Simulation summary

## zirconium(III) nitride (ZrN), (10-10)-oriented slab, about 8 Å thick
DFT-PBEsol results
work function φ: 3.44 eV

## VWSi4 (Cmmm), (010)-oriented surface, 3.9 Å film
DFT-PBE results
work function φ: 4.43 eV

## LaOI (P4/nmm)
SevenNet-l3i5+D3(BJ) (machine-learned potential) results
volume: 26.1 A^3/atom
measured: volume 26.12 Å³/atom (diffraction)

## WIrO6 (P4/mmm), neutral W-on-Ir antisite, 32-atom cell
DFT (LDA) results
density of states N(E) averaged over approximately EF ± 0.4 eV: 0.386 states/eV per atom

## Fe2NiSe3 (P2_1/m), 2D form, 1 layer
DFT (LDA) results
total magnetic moment per atom: 0.01 Bohr magnetons per atom

## NiPt (P-6m2), (11-20)-oriented surface, 9.5 Å film
DFT-PBE results
γ_surf: 1.83 J m⁻²

## CaF2 (Fm-3m), (111) surface, 6.4 Å film
DFT-PBE results
mean nearest-neighbor separation: 2.369 Å
film thickness (nucleus to nucleus): 4.791 Å
closest atom–atom distance: 2.356 Å

## ordered Cd0.5Zn0.5Se (R3m), (11-20)-oriented surface, 6.2 Å film
HSE06@PBE results
calculated energy gap: 2.56 eV
measured: bulk Cd0.5Zn0.5Se (alloy, F-43m): band gap 2.1 eV (experimental value quoted from Adachi's 2009 compilation)

## In3GaSe2S2 (R3m)
PBE+D3(BJ) results
lattice parameter a: 3.888 Å
c-axis lattice parameter: 48.52 Å

## diantimony tritelluride (Sb2Te3) (R-3m), 2D form, 3 layers
PBE+D3(BJ) results
mean nearest-neighbor separation: 3.029 Å
out-of-plane distance between the outermost atoms: 27.41 Å
avg. interlayer spacing: 10.02 Å

## FeGeSi (Ima2), (010) surface, 11.4 Å film
SevenNet-0 (machine-learned potential) results
γ_surf: 0.93 J m⁻²

## Hf2TiC3 (Immm), N substitutional on C (N_C) (site 1 of 2), 16.7% N
LAK results
density of states N(E) averaged over approximately EF ± 0.4 eV: 0.148 states/eV per atom

## chalcopyrite-type zinc germanium diphosphide, neutral missing P atom (v_P), 32-atom cell, from the pure elements
DFT (r2SCAN) results
formation energy: 2.29 eV

## YBiO4 (I4_1/amd)
DFT (r2SCAN) results
remark: doubtful
calculated energy gap between occupied and unoccupied states: 1.401 eV

## AuCu3Sn4 (P-3m1), (10-10)-oriented surface, 3.6 Å film
DFT (r2SCAN) results
remark: doubtful
density of states N(E) averaged over approximately EF ± 0.2 eV: 0.439 states/eV per atom

## Al2InGa3Sb6 (Cm), (010) surface, 13.1 Å film
DFT (r2SCAN) results
mean nearest-neighbor separation: 2.665 Å
film thickness (nucleus to nucleus): 11.91 Å
closest atom–atom distance: 2.635 Å

## corundum-type diindium trioxide, (0001)-oriented surface, 7.4 Å film
PBE0@PBE results
calculated direct gap Eg,dir: 3.556 eV
measured: bulk In2O3 (bixbyite, Ia-3): band gap 2.9 eV

## K2HgAs (P6_3/mmc), (10-10)-oriented surface, 13.5 Å film
PET-MAD-S 1.6 (machine-learned potential) results
γ_surf: 0.12 J m⁻²

## zirconium triselenide (ZrSe3), 2D form
DFT-PBE results
formation energy per atom: -1.09 eV/atom

## Ge2Sc2Se5 (P-3m1), 2D form, 1 layer
r²SCAN+rVV10 results
VBM depth below vacuum: 6.02 eV

## NbMo (P2/m), (100)-oriented surface, 3.7 Å film
DFT-PBE results
work function φ: 3.78 eV

## 4H-SnS2 (P63mc), sheet, 3 layers
DFT (LDA) results
CBM effective mass: 0.34 m₀

## Sc3GaAl2N6 (P1), In substitutional on Al (In_Al) (site 1 of 2), 1 in 4
DFT-PBEsol results
energy of substitution: 2.81 eV

## AgS (C2/c), (010)-oriented surface, 6.4 Å film
DFT-PBEsol results
work function φ: 4.93 eV